1. triclinic C5H9Al3FN2O12P3 [P-1]: r²SCAN+rVV10 average volume per atom 11 Å3/atom [measured: volume 10.82 Å³/atom (150 K, diffraction)]
2. Ba3MnTi2O8 [P-3m1]: r²SCAN+U average volume per atom 16 Å3/atom
3. tetragonal Ir2ScZn [P4/mmm]: DFT (r2SCAN) average volume per atom 15 Å3/atom
4. NaLi3CoTeO6 [C2]: r²SCAN+U average volume per atom 10 Å3/atom
5. SrNiTi(PO4)3 [R3]: r²SCAN+U average volume per atom 12 Å3/atom
6. triclinic Cs2H2S4Th [P-1]: r²SCAN+rVV10 average volume per atom 28 Å3/atom
7. triclinic Al12Mn7 [P-1]: DFT (r2SCAN) average volume per atom 15 Å3/atom
8. hexagonal Ge3PRh6Zr [P-6m2]: DFT (r2SCAN) average volume per atom 15 Å3/atom
9. tetragonal Ce2MgPd3Si4 [P-4m2]: DFT (r2SCAN) average volume per atom 18 Å3/atom
10. orthorhombic Sb2Se3: r²SCAN+rVV10 average volume per atom 30 Å3/atom [measured: volume 27.09 Å³/atom (diffraction)]
11. rhombohedral BPt6SbSr2 [R-3m]: DFT (r2SCAN) average volume per atom 19 Å3/atom
12. orthorhombic Ca3MgSn2 [Ibam]: DFT (r2SCAN) average volume per atom 31 Å3/atom
13. tetragonal AlBe2LiSe4 [I-42m]: DFT (r2SCAN) average volume per atom 20 Å3/atom
14. orthorhombic Al6CrNi5 [Cmmm]: DFT (r2SCAN) average volume per atom 12 Å3/atom
15. SrAgCdF6 [C2]: DFT (r2SCAN) average volume per atom 17 Å3/atom
16. monoclinic ORb2Se2Si [C2/m]: r²SCAN+rVV10 average volume per atom 29 Å3/atom
17. hexagonal ordered Ta0.5Nb0.5S2 [P-6m2]: r²SCAN+rVV10 average volume per atom 20 Å3/atom
18. triclinic C16H10O4 [P-1]: r²SCAN+rVV10 average volume per atom 9 Å3/atom
19. monoclinic AuPdTe4 [P2/m]: r²SCAN+rVV10 average volume per atom 26 Å3/atom
20. rhombohedral NiRh2V [R-3m]: DFT (r2SCAN) average volume per atom 13 Å3/atom
21. monoclinic Cl6Fe2Li [C2]: r²SCAN+U+rVV10 average volume per atom 24 Å3/atom
22. tetragonal Cu2Dy2In [P4/mbm]: DFT (r2SCAN) average volume per atom 21 Å3/atom
23. monoclinic La4Se7Y [Cm]: r²SCAN+rVV10 average volume per atom 29 Å3/atom
24. monoclinic BiK3La2Te6 [C2/m]: r²SCAN+rVV10 average volume per atom 38 Å3/atom
25. rhombohedral CaH6Pt [R-3m]: DFT (r2SCAN) average volume per atom 9 Å3/atom
26. tetragonal MgPt2V [P4/mmm]: DFT (r2SCAN) average volume per atom 15 Å3/atom
27. hexagonal AuCl2Cs [P63/mmc]: r²SCAN+rVV10 average volume per atom 47 Å3/atom
28. KCe2N3 [P63/mmc]: DFT (r2SCAN) average volume per atom 18 Å3/atom
29. monoclinic As2LaP3 [P21/m]: DFT (r2SCAN) average volume per atom 22 Å3/atom
30. monoclinic N3PSm [C2/c]: DFT (r2SCAN) average volume per atom 13 Å3/atom
31. Sr2PtGeN [P21/m]: DFT (r2SCAN) average volume per atom 23 Å3/atom
32. trigonal Cr2NbO9Sr3 [P-3m1]: r²SCAN+U average volume per atom 12 Å3/atom